Computed values

r2SCAN+rVV10 run on LuPtSn (P-62m) finished: shear modulus = 63.6 GPa, Young's modulus = 164 GPa
r2SCAN+rVV10 run on YCuSiSe4 (I-4) finished: shear modulus = 21.4 GPa, Young's modulus = 56.7 GPa
DFT (r2SCAN) run on CoBe5 (F-43m) finished: shear modulus = 145 GPa, Young's modulus = 332 GPa
DFT (r2SCAN) run on gadolinium aluminum silicide GdAl2Si2 (P-3m1, #164) finished: shear modulus = 44 GPa, Young's modulus = 113 GPa
DFT (r2SCAN) run on intermetallic MgCuGa (Pnma, #62) finished: shear modulus = 33 GPa, Young's modulus = 87 GPa
DFT (r2SCAN) run on intermetallic LaRhZn2 (Pnma, #62), spin-restricted finished: shear modulus = 29 GPa, Young's modulus = 79 GPa
r2SCAN+rVV10 run on Br3 I3 Rb2 (P21/m, #11) finished: shear modulus = 7 GPa, Young's modulus = 17 GPa
DFT (r2SCAN) run on intermetallic YPdZn2 (Cmcm, #63) finished: shear modulus = 24 GPa, Young's modulus = 67 GPa
DFT (PBE) run on CrNiAs (P-62m) finished: shear modulus = 61 GPa, Young's modulus = 158 GPa
r2SCAN+rVV10 run on sodium copper selenide NaCuSe (P4/nmm, #129) finished: shear modulus = 25 GPa, Young's modulus = 63 GPa
DFT (r2SCAN) run on F4 Hf1 O2 Zr1 (C2, #5), spin-restricted finished: shear modulus = 31 GPa, Young's modulus = 85 GPa
r2SCAN+rVV10 run on lanthanum cadmium chloride La2Cd3Cl12 (P-3, #147), spin-restricted finished: shear modulus = 14 GPa, Young's modulus = 37.1 GPa
r2SCAN+rVV10 run on Cl5 F2 In1 Sc2 (C2/m, #12) finished: shear modulus = 17 GPa, Young's modulus = 42 GPa
DFT (PBE) run on neodymium nickel boride NdNi4B (P6/mmm, #191) finished: shear modulus = 72 GPa, Young's modulus = 186 GPa
r2SCAN+rVV10 run on cubic cadmium telluride finished: shear modulus = 14 GPa, Young's modulus = 37 GPa; vs measured: shear modulus = 14.2 GPa, Young's modulus = 35.9 GPa (ceramic, 298 K, hot pressed)
r2SCAN+rVV10 run on thallium mercury sulfide Tl2Hg3S4 (C2, #5) finished: shear modulus = 5 GPa, Young's modulus = 14 GPa
r2SCAN+rVV10 run on Ga1 Ge2 Na1 O6 (C2/c, #15) finished: shear modulus = 54 GPa, Young's modulus = 138 GPa
r2SCAN+rVV10 run on NdTcB2O8 (P-1), no spin finished: shear modulus = 19.7 GPa, Young's modulus = 47.9 GPa
DFT (r2SCAN) run on YFe4B12 (Immm) finished: shear modulus = 74 GPa, Young's modulus = 182 GPa
r2SCAN+rVV10 run on Al1 Ge2 O6 Rb1 (P1, #1) finished: shear modulus = 16 GPa, Young's modulus = 41 GPa
DFT (PBE) run on GdAu2In (Fm-3m) finished: shear modulus = 19.7 GPa, Young's modulus = 55 GPa
DFT (r2SCAN) run on FeNiP4 (P21) finished: shear modulus = 126 GPa, Young's modulus = 302 GPa
DFT (r2SCAN) run on SrEuSi4 (I-4m2) finished: shear modulus = 47 GPa, Young's modulus = 112 GPa
DFT (r2SCAN) run on intermetallic VRe2Ga (P4/mmm, #123), spin-restricted finished: shear modulus = 105 GPa, Young's modulus = 279 GPa
DFT (r2SCAN) run on alpha-germanium telluride finished: shear modulus = 23.9 GPa, Young's modulus = 57 GPa; vs measured: shear modulus = 23.4 GPa (ultrasonic pulse-echo time of flight), Young's modulus = 50.9 GPa (resonant ultrasound spectroscopy at room temperature)
DFT (r2SCAN) run on 15R-zinc sulfide (R3m, #160) finished: shear modulus = 35 GPa, Young's modulus = 92 GPa; vs measured: ZnS (phase not stated): shear modulus = 33 GPa (ceramic, 293 K, polycrystal average computed from measured single-crystal data); ZnS (zincblende, F-43m): Young's modulus = 75 GPa
r2SCAN+rVV10 run on rubidium zinc antimonide RbZnSb (P63/mmc, #194) finished: shear modulus = 21 GPa, Young's modulus = 51 GPa
r2SCAN+rVV10 run on silver thioarsenate (Ag3AsS4) (Pmn21, #31) finished: shear modulus = 13.5 GPa, Young's modulus = 37 GPa
r2SCAN+rVV10 run on intermetallic PdTlPb (P4/mbm, #127), spin-restricted finished: shear modulus = 25 GPa, Young's modulus = 68 GPa
DFT (r2SCAN) run on Cl1 Eu6 I2 N3 (P-3m1, #164) finished: shear modulus = 32.5 GPa, Young's modulus = 81 GPa
DFT (r2SCAN) run on half-Heusler MgPtSb (F-43m, #216) finished: shear modulus = 38 GPa, Young's modulus = 102 GPa
DFT (r2SCAN) run on vanadium gallium nitride V3GaN (Cmcm, #63), spin-restricted finished: shear modulus = 85.9 GPa, Young's modulus = 226 GPa